DFT results

Calculations on RbHS (Cmcm) with HSE06 yield a theoretical energy gap of 4.14 eV.
Calculations on InBNAs (Amm2) with sX-LDA yield a theoretical energy gap of 1.48 eV.
With HSE06, we obtain for InAlGa2O6 (Cm, monoclinic) a theoretical energy gap of 4.07 eV.
Calculations on Ni$_2$AuAg$_3$ (P4/mmm) with HISS yield a theoretical energy gap of 0.00 eV.
With HSE12+SOC, we obtain for LuTaS$_4$ (C2/c) (under uniaxial strain of +1.5% in the [001] direction) a theoretical energy gap of 1.52 eV.
Calculations on ScPtAu (I4mm) with r²SCAN yield a theoretical energy gap of 0.00 eV.
As measured, Hf3N4 (I-43d) has a band gap of 1.8 eV (cubic Th3P4 type, nearly direct; spectroscopy combined with theory, soft X-ray spectroscopy). Calculations on cubic Hf3N4 (I-43d) with HISS yield a theoretical energy gap of 2.44 eV.
Calculations on Cd$_2$AlPN$_4$ (Pmn2$_1$) with r²SCAN yield a theoretical energy gap of 1.48 eV.
In experiments on MgSiAs2 (I-42d), the band gap is 1.83 eV. Calculations on chalcopyrite MgSiAs$_2$ with B1WC yield a theoretical energy gap of 1.90 eV.
Measurements on AlF3 (R-3c) find a band gap of 11.0 eV (approximate value). With PBEsol, we obtain for rhombohedral AlF$_3$ a theoretical energy gap of 7.78 eV.
In experiments on BaO (Fm-3m), the band gap is 4.2 eV (single crystal). Calculations on BaO (P6$_3$/mmc) with LMBJ yield a theoretical energy gap of 4.13 eV.
When unstrained GeO2 (hexagonal, quartz type, P3121) is measured, the band gap is 6.6 eV. With GW (G₀W₀@r2SCAN), we obtain for hexagonal GeO$_2$ (+4.5% [1$\bar{1}$00]/[11$\bar{2}$0] shear strain) a theoretical energy gap of 6.47 eV.
Calculations on GeSi$_2$ (P$\bar{3}$m1) with HSE06 yield a theoretical energy gap of 1.11 eV.
Calculations on CSi$_{11}$ (Pmm2) with HSE06 yield a theoretical energy gap of 0.34 eV.
Calculations on high-temperature tetragonal NbPO$_5$ with DD-r2SCANH yield a theoretical energy gap of 6.10 eV.
Calculations on NaSe (C2/m) (on the lattice of NaS) with rSCAN yield a theoretical energy gap of 0.92 eV.
With HISS, we obtain for CuHg2InSe4 (Cm) a theoretical energy gap of 0.68 eV.
Calculations on BaMg$_2$Sb$_2$O$_8$ (R$\bar{3}$) (constrained to the BaMg$_2$As$_2$O$_8$ lattice) with WC yield a theoretical energy gap of 2.45 eV.
Calculations on CaRh$_2$GaSi (I4mm) (at a pressure of 10 GPa) with PBEsol+DMFT yield a theoretical energy gap of 0.00 eV.
With rVV10, we obtain for PdSnS$_3$ (C2/m) a theoretical energy gap of 0.79 eV.
Calculations on In$_2$TeSe (P1) with DD-r2SCANH yield a theoretical energy gap of 1.26 eV.
With PBE0-1/3, we obtain for GaAl$_2$As$_3$ (P3m1) (-2% equibiaxial strain in (10$\bar{1}$0)) a theoretical energy gap of 2.97 eV.
With r2SCAN+D3(BJ), we obtain for TiZrS$_3$Se (Pm) a theoretical energy gap of 0.46 eV.
Calculations on Ti5Ga (Cmmm) (+3% uniaxial strain along [001], other dimensions held) with LDA yield a theoretical energy gap of 0.00 eV.